DFT results

According to MACE-MPA-0 (machine-learned potential), LaHf2CoIr (Cmcm) (remark: without LO-TO splitting) has a highest phonon wavenumber at q = 0 (without LO–TO splitting) of 158 cm^-1.

At the HSE06 level, MoAgPt (I4mm) shows a calculated energy gap of 0.00 eV.

According to HISS, InAl3Sb4 (P3m1) has a V/N of 30.3 Å3/atom.

According to PET-OMat-S (machine-learned potential), L12 Pt3Sn (Pm-3m) (+2% biaxial strain in the (001) plane, other dimensions held) (remark: without LO-TO splitting) has a highest phonon wavenumber at q = 0 (without LO–TO splitting) of 149 cm^-1.

At the HISS+SOC level, barium metaniobate (C2/m) (-0.8% [001] uniaxial strain) shows a calculated lowest direct band-gap energy E_dir of 6.015 eV, an E_strained − E_unstrained of 0.421 meV/atom and an applied uniaxial stress (σ > 0 for tension) of -1.093 GPa. Experimentally, unstrained BaNb2O6 (C2221) has a band gap of 3.77 eV (powder, diffuse reflectance).

According to HISS, NaRuF6 (R-3) (remark: doubtful: it relaxed to a cell whose proportions differ from the given one's by over 8%) has a θD from the mean sound velocity of 182.8 K.

According to PBEsol, half-Heusler TiPtGe (F-43m) has a longitudinal acoustic velocity (polycrystalline average) of 5.015 km/s, a polycrystalline transverse sound velocity of 2.526 km/s and a θD from the mean sound velocity of 326.2 K.

At the rev-vdW-DF2 level, AsSeCl (R3m) shows a bulk modulus B of 30 GPa.

At the HSE06 level, NbMn4In (F-43m) shows a heat of formation of 0.09 eV per atom.

According to r²SCAN, Mg2YIn5O2 (I4/mmm) (remark: doubtful: the cell and its end members may not have kept one structure) has an enthalpy of mixing ΔH_mix from the Pm-3m end members MgY3O and MgIn3O of -151.1 meV/atom.

According to PET-OMat-S (machine-learned potential), Ti4InGeN2 (P-6m2) has a single-crystal elastic constant C44 of 102.5 GPa, a polycrystalline Poisson's ratio ν (Hill average) of 0.258, a longitudinal acoustic velocity (polycrystalline average) of 6.436 km/s, a polycrystalline transverse sound velocity of 3.675 km/s and a θD from the mean sound velocity of 507.5 K.

According to r²SCAN, BaHgSe2 (Amm2) has an effective mass of electrons of 0.44 m0.

According to r²SCAN, Ba2OsBiO6 (R-3) (-1.5% [1-100] uniaxial strain) (remark: not the ground state; doubtful: the cells may differ in a second way, such as a distortion that only some of them made, so their differences needn't come from the stated change) has an E_strained − E_unstrained of 0.084 meV/atom and an applied uniaxial stress (σ > 0 for tension) of -0.439 GPa.

According to vdW-DF-cx, SrLaAgSn (F-43m) has a V/N of 29.3 Å3/atom.

At the PBEsol+DMFT level, NbCo2Ga (I4/mmm) shows a largest long-lived d-shell local moment in the paramagnetic state of 0.573 μ_B, a largest instantaneous d-shell magnetic moment of 1.698 μ_B and an effective mass enhancement of 2.049.

At the PBEsol level, HfZrPtN (P-6m2) shows a lowest ω_opt(Γ) (< 0 if imaginary) of 52.39 cm^-1.

According to vdW-DF3-opt1, K2CaMgAs2 (P-4m2) (remark: without LO-TO splitting) has a highest phonon wavenumber at q = 0 (without LO–TO splitting) of 257 cm^-1.

According to EV93, CsRbH2Te2 (Pm) has a harmonic mean of the directional hole effective masses of 0.949 m0.

According to mBEEF, hcp cobalt (P6_3/mmc) (+1% [1-100] uniaxial strain) has a total magnetic moment per atom of 1.71 Bohr magnetons per atom. Experiment gives unstrained Co (P63/mmc) a saturation moment per atom of 1.715 μB (single crystal, Magnetic balance from -183 degC up).

At the HSE06 level, aluminum niobate (F-43m) (under 2 GPa pressure) shows a calculated lowest direct band-gap energy E_dir of 6.621 eV.

According to PBEsol, hcp hafnium (P6_3/mmc) (+1% biaxial strain parallel to (10-10), zero out-of-plane strain) has a N(E) within ~0.2 eV of EF of 0.827 states/eV per atom, an average Fermi velocity of 3.847 10⁵ m/s, a direction-averaged ωp of 4.151 eV, a ρ0λ averaged over transport directions of 13.89 10⁻¹⁶ Ω m², an E_strained − E_unstrained of 3.763 meV/atom and a mean in-plane stress σ∥ (positive = tensile) of 2.664 GPa.

At the PBEsol level, IrRhAl4 (C2/m) shows a V/N of 13.9 Å3/atom.

At the PBEsol level, ScZr2N2 (Immm) shows a longitudinal acoustic velocity (polycrystalline average) of 7.180 km/s, a polycrystalline transverse sound velocity of 4.189 km/s and a θD from the mean sound velocity of 572.1 K.

According to PBEsol, LaZn3Si (I4mm) has a single-crystal elastic constant C33 of 134.2 GPa, a single-crystal elastic constant C44 of 74.99 GPa, a direction-averaged ωp of 3.738 eV, an ωp (basal plane) of 4.168 eV, a bare c-axis plasma frequency ωp,c of 2.677 eV and a ρ0λ averaged over transport directions of 21.80 10⁻¹⁶ Ω m².